Computed values

Formula & Symmetry & System & Functional & Remark & Result & expt. \\
\hline
cubic MgRbCl3 & - & ε_biax = +0.5% in the (110) plane & WC & - & lowest optical phonon at the zone centre (negative if imaginary) 58.32 cm⁻¹ & - \\
Y3CuIn2Al3 & P-62m & - & PET-OMAD-S (machine-learned potential) & - & formation energy -0.5 eV/atom & - \\
Zn4RuMn & P4/mmm, No. 123 & - & r2SCAN & doubtful: it relaxed to a cell whose proportions differ from the given one's by over 8% & lowest optical phonon at the zone centre (negative if imaginary) 100.4 cm⁻¹ & - \\
ScAuGe & P63mc & +1% uniaxial strain along [11-20], other dimensions held & PBEsol & doubtful & phonon-limited resistivity at 300 K 56 μΩ cm & unstrained ScAuGe (P63mc): resistivity 60 μΩ cm (polycrystal, 300 K) \\
CaCo3B2 & P6/mmm & - & r2SCAN & - & formation energy -0.2 eV/atom & - \\
A15 PtV3 & Pm-3n, No. 223 & -0.75% [110] uniaxial strain & r2SCAN & without LO-TO splitting & highest zone-center phonon frequency 275 cm-1 & - \\
Au3Na2KSbAs & R3m, No. 160 & - & PBEsol & - & lowest optical phonon at the zone centre (negative if imaginary) 41.34 cm⁻¹ & - \\
YGa3N4 & Pmm2 & - & r2SCAN & without LO-TO splitting & highest zone-center phonon frequency 696 cm-1 & - \\
Zn2Cd2S3Te & R3m, No. 160 & ε_biax = -3% in the (0001) plane & HISS+SOC & - & computed smallest direct gap 0.272 eV; energy relative to the unstrained cell 16.22 meV/atom; mean in-plane stress, positive in tension -3.734 GPa & - \\
L21 SnRu2Zr & - & +1% (001) biaxial strain, out-of-plane dimension fixed & MACE-MPA-0 (machine-learned potential) & without LO-TO splitting & highest zone-center phonon frequency 205 cm-1 & - \\
AgLi2AsS4 & I-42m, No. 121 & - & PBEsol & - & hole mass (harmonic mean over directions) 1.337 m_e; shear modulus (Hill average) 13.67 GPa; Young's modulus (Hill average) 36.95 GPa; elastic constant C11 58.66 GPa; elastic constant C12 42.13 GPa & - \\
AlIrCoTi & Pmmm, No. 47 & - & r2SCAN & - & density of states within about 0.2 eV of the Fermi level 0.328 states/eV per atom; mean Fermi velocity 3.960 10⁵ m/s; spin polarisation near the Fermi level 90.91 %; largest spin moment on one atom 1.298 μB; Drude plasma energy (mean over directions) 3.696 eV; resistivity times mean free path, ρλ (mean over directions) 18.86 10⁻¹⁶ Ω m² & - \\
MgTi2O4 & Fd-3m & +3% biaxial strain in the (110) plane, other dimensions held & LDA & - & density of states within about 0.4 eV of the Fermi level 0.636 states/eV per atom; energy relative to the unstrained cell 24.29 meV/atom; mean in-plane stress, positive in tension 11.61 GPa & - \\
GaInSe2 & P3m1, No. 156 & - & LDA & - & volume 26 Å³/atom & - \\
WSTe & R3m, No. 160 & ε_biax = -1.5% in the (0001) plane & PET-MAD-S 1.6+D3(BJ) (machine-learned potential) & - & energy relative to the unstrained cell 6.366 meV/atom; mean in-plane stress, positive in tension -3.379 GPa & - \\
B2CTe & I-42d, No. 122 & - & AFQMC & - & cohesive energy 5.032 eV/atom & - \\
SnTi2PbO6 & Amm2, No. 38 & ε_biax = +2.4% in the (001) plane & r2SCAN & - & strain normal to the (001) plane -5.809 % & - \\
Mg4TeS3 & Cm, No. 8 & - & HSE06 & - & volume 25 Å³/atom & - \\
NbNi & Pmma & - & r2SCAN & - & formation energy -0.1 eV/atom & Nb6.5Ni6.5 (alloy, R-3m): formation enthalpy -293.8 kJ/mol (calorimetry) \\
MgGa2O4 & Cmcm & - & MACE-MPA-0 (machine-learned potential) & - & lowest optical phonon at the zone centre (negative if imaginary) 30.06 cm⁻¹ & - \\
Al2Fe3Hf & Cmmm, No. 65 & - & PBEsol & - & volume 13 Å³/atom & - \\
CuMo & Pmma, No. 51 & - & r2SCAN & - & formation energy 0.3 eV/atom & - \\
LaAlGa2O6 & R-3 & - & PBEsol & - & lowest optical phonon at the zone centre (negative if imaginary) 99.92 cm⁻¹; mean electronic relative permittivity 3.809; long-wavelength refractive index (mean over directions) 1.952; birefringence (extraordinary less ordinary index) 0.050 & - \\
CdPt5 & C2/m, No. 12 & - & MACE-MPA-0 (machine-learned potential) & - & bulk modulus 209 GPa & - \\
RhLiRbCsBr6 & P3m1, No. 156 & - & WC & - & computed smallest direct gap 1.406 eV & - \\
BiTa5 & Cmmm, No. 65 & - & SevenNet-l3i5 (machine-learned potential) & doubtful: it relaxed to a cell whose proportions differ from the given one's by over 8% & elastic Debye temperature 149.2 K & - \\
Ga6InP5As2 & R3m, No. 160 & -0.75% [11-20] uniaxial strain & PET-OMat-S (machine-learned potential) & - & volume 22 Å³/atom & - \\
LaGa2Al2 & Fmmm & - & LDA & - & volume 19 Å³/atom & - \\
VRuGe & P-6m2 & on the lattice of NbRuGe & HSE12s & without LO-TO splitting & highest zone-center phonon frequency 250 cm-1 & - \\
YAuTe2 & R-3m & - & PBEsol & - & lowest optical phonon at the zone centre (negative if imaginary) 40.80 cm⁻¹ & - \\
Ga2Ca3As4 & C2/c, No. 15 & fixed Ca3Ga2P4 cell & PBEsol & - & lowest optical phonon at the zone centre (negative if imaginary) 64.76 cm⁻¹ & - \\
KFrBr2 & R-3m, No. 166 & - & AM05 & - & formation energy -1.7 eV/atom & - \\